| formula | symmetry | case | method | remark | result | experimental value |
|---|---|---|---|---|---|---|
| TaNbMoP₃ | P6̄ | - | DFT (PBEsol) | - | resistivity ρ at 300 K 17.6 μΩ cm | - |
| TaNb₂CN₂ | P3m1 | - | PET-MAD-S 1.6 (machine-learned potential) | - | elastic tensor component C44 157.8 GPa; νH 0.215; speed of sound (longitudinal, polycrystalline) 7.090 km s⁻¹; transverse sound velocity vt of the polycrystalline aggregate 4.273 km s⁻¹; Debye temperature from elastic constants 630.4 K | - |
| beta-strontium cyanamide | - | -0.8% (0001) biaxial strain | HSE06@PBE | - | computed VBM–CBM gap 4.47 eV | - |
| TaAl3 | I4/mmm | on the lattice of HfAl3 | DFT (PBEsol) | doubtful | resistivity ρ at 300 K 33.1 μΩ cm | unstrained TaAl3 (I4/mmm): resistivity = 141.9 μΩ cm |
| β-lithium aluminide | Fd3̄m | -2% (001) biaxial strain | PET-OMat-S (machine-learned potential) | - | E(ε) − E(0) 2.621 meV atom⁻¹; average in-plane stress (tensile positive) -1.267 GPa | - |
| rhombohedral LaOF | R-3m | - | DFT (PBE) | - | computed VBM–CBM gap 4.30 eV | - |
| RbYS₂ | R3̄m | +1.6% (0001) biaxial strain | SevenNet-l3i5 (machine-learned potential) | - | E(ε) − E(0) 3.738 meV atom⁻¹; average in-plane stress (tensile positive) 1.327 GPa | - |
| HfNiGe | F4̄3m | -3.6% (001) biaxial strain | DFT (PBEsol) | - | effective mass of electrons 0.66 m_e | - |
| C15 LaNi₂ | Fd3̄m | - | DFT (PBE) | - | mean atomic volume 16.7 Å³/atom | volume = 16.29 Å³/atom (diffraction) |
| TaHf₂N₃ | P6̄m2 | in the unit cell of TaNb₂N₃ | DFT (PBEsol) | - | computed VBM–CBM gap 0.00 eV | - |
| ordered W₀.₅Mo₂.₅Pt | P4̄m2 | - | LDA+SOC | doubtful: it includes the strain energy of another functional's geometry | E_f -0.10 eV/atom | - |
| SbCuS₂ | P3m1 | - | revPBE | - | mean atomic volume 21.5 Å³/atom | SbCuS2 (Pnma): volume = 20.69 Å³/atom (diffraction) |
| L10 PtZn | - | - | DFT (PBE) | - | elastic tensor component C13 149.4 GPa; elastic tensor component C33 209.3 GPa; elastic tensor component C44 78.03 GPa; νH 0.338; speed of sound (longitudinal, polycrystalline) 4.184 km s⁻¹; transverse sound velocity vt of the polycrystalline aggregate 2.072 km s⁻¹ | - |
| Ba₂MgWS₆ | Fm3̄m | - | r2SCAN meta-GGA | - | E_f -1.47 eV/atom | - |
| ordered Mg₀.₂₅Zn₀.₇₅ | P6₃/mmc | - | LAK | doubtful: it includes the strain energy of another functional's geometry | mixing enthalpy (reference states: Zn and Mg, both in space group P63/mmc) -48.18 meV atom⁻¹ | - |
| HfAl₂ | P6/mmm | - | r2SCAN meta-GGA | - | bulk elastic modulus 119 GPa | - |